First-principles data

cubic GaP2 (space group Pa-3, No. 205)
functional: r2SCAN
mass per unit volume: 4.076 g/cc
mean NN distance: 2.239 Å
cell parameter a: 5.987 Å
mean distance between the gallium site and the 6 closest atoms: 2.538 Å

Sr3ZnO4 (space group I-42m)
functional: TASK
hole eff. mass (directional harmonic avg.): 3.668 m_e

monoclinic indium tantalate (space group P2_1/c, No. 14)
functional: r2SCAN
volume per atom: 12 Å³/atom
expt.: InTaO4 (P2/c): volume 11.98 Å³/atom (diffraction)

ZnCdSe2 (space group P-4m2)
functional: HSE06
volume per atom: 26 Å³/atom

orthorhombic BaMg2O3 (space group Immm, No. 71), at 12 GPa
functional: PBEsol
lowest Γ-point phonon frequency excluding acoustic modes (imaginary reported as negative): 132.8 1/cm
average electronic part of the relative permittivity: 3.890
long-wavelength index of refraction (isotropic average): 1.972

monoclinic CsISO2 (space group Cm, No. 8)
functional: r2SCAN
static k value: 6

orthorhombic CrNb2CN2 (space group Immm, No. 71), -1.5% biaxial strain in the (010) plane
functional: PBEsol+DMFT
largest long-lived d-shell local moment in the paramagnetic state: 2.105 Bohr magnetons
largest instantaneous d-shell magnetic moment: 2.629 Bohr magnetons

monoclinic Pb2HgO2Cl2 (space group C2/m, No. 12)
functional: MACE-MPA-0 (machine-learned potential)
heat of formation: -1.1 eV atom⁻¹

trigonal Ga5Al3N7As (space group P3m1, No. 156)
functional: PBEsol
lowest Γ-point phonon frequency excluding acoustic modes (imaginary reported as negative): 36.05 1/cm

hexagonal tungsten dinitride (space group P-6m2, No. 187), -2.4% biaxial strain in the (10-10) plane
functional: TASK
calculated lowest direct band-gap energy E_dir: 1.783 eV

cubic ReRhCoSi (space group F-43m, No. 216)
functional: MACE-MPA-0 (machine-learned potential)
lowest Γ-point phonon frequency excluding acoustic modes (imaginary reported as negative): -63.42 1/cm

AgZnVO4 (space group I-4), +0.8% biaxial strain in the (100) plane
functional: HSE06
remark: without LO-TO splitting
maximum zone-center phonon frequency (no LO-TO splitting): 888 1/cm

ScBS3 (space group R-3c)
functional: LDA
calculated electronic band gap: 1.1 eV

trigonal B4P3Sb (space group P3m1, No. 156), -0.5% uniaxial strain along [1-100]
functional: r2SCAN
average Poisson strain: 0.040 %

orthorhombic MgCd2Se3 (space group Cmc2_1, No. 36)
functional: WC
lowest Γ-point phonon frequency excluding acoustic modes (imaginary reported as negative): 33.14 1/cm

trigonal InGaP2 (space group P3m1, No. 156), at 0.5 GPa
functional: HSE06
calculated lowest direct band-gap energy E_dir: 1.492 eV
expt.: Ga0.5In0.5P (alloy, F-43m) at ambient pressure: band gap 1.9 eV (298 K, direct, random alloy (disordered Ga/In))